C2PdRb2 in P-3m1 was studied in HSE06, where its ρ equals 3.722 g/cm^3, its mean nearest-neighbor separation equals 2.176 Å, its cell length a equals 5.421 Å, its cell parameter along the c axis equals 5.282 Å and its mean distance d_avg of the 12 nearest atoms from the Rb site equals 3.534 Å. Experiment gives it a = 5.357, c = 5.289 Å (298 K, neutron powder diffraction).

Within r²SCAN+rVV10, Ge3MgO4 in I4mm is found to have a ρ of 4.569 g/cm^3, a mean nearest-neighbor separation of 2.001 Å, a cell length a of 5.105 Å, a cell parameter along the c axis of 8.537 Å and an average bond length from Ge to its 4 closest atoms of 2.040 Å.